{"compound": "Au2Ga", "space_group": "Cmc21", "system": "axes a < c < b", "lab value": "a = 3.199, b = 18.023, c = 6.999 Å (diffraction, on the paper's own axes)", "method": "r²SCAN", "a [angstrom]": 3.366, "b-axis lattice constant [angstrom]": 17.844, "cell length c [angstrom]": 6.870}